monoclinic GaTe (No. 12), 2D sheet, number of layers: 1 by HSE06@PBE -> computed minimum direct band gap 2.107 eV [experimental value: GaTe (C2/m): band gap = 1.67 eV (nanostructure, 4 layers, room-temperature photoluminescence peak)]
calcite-type CrBO₃, Cr-site Co, 1 in every 8 substituted by PBEsol -> unit-cell parameter a 4.551 Å, lattice parameter c 14.09 Å, ⟨d⟩ from the doped site to its 6 NNs 1.939 Å, ΔV_atom/V_atom -1.278 %
ordered Mg₀.₂₅Zn₀.₇₅O (No. 156), (112̄0) face, thickness t = 6.5 Å by PBE+D3 -> E_vac − E_CBM 4.14 eV
Re₂TaTi (No. 225), neutral Ti-on-Ta antisite, 32-atom host supercell by PBE -> DOS near EF (about ±0.4 eV) 0.577 states/eV per atom
La₂BC₃ (No. 38) by r2SCAN -> ρ 4.993 g/cc, mean nearest-neighbour distance 1.778 Å, unit-cell parameter a 5.640 Å, b 5.671 Å, lattice parameter c 6.751 Å, mean nearest-neighbour distance of C 1.317 Å
perovskite SnCdO₃, Cd-site Ga, 1 in every 8 substituted by vdW-DF2 (remark: doubtful: it includes the strain energy of another functional's geometry) -> substitution energy E_sub -0.34 eV
Li2FeCoO4 (R-3m), Mg substituting for Li, 1 in 8 by PBEsol (remark: doubtful) -> substitution energy E_sub -0.26 eV
ordered Sb₂Se₀.₅Te₂.₅ (No. 12), (010) face, thickness t = 4.2 Å by PET-MAD-S 1.6 (machine-learned potential) -> surface energy σ 0.15 J m-2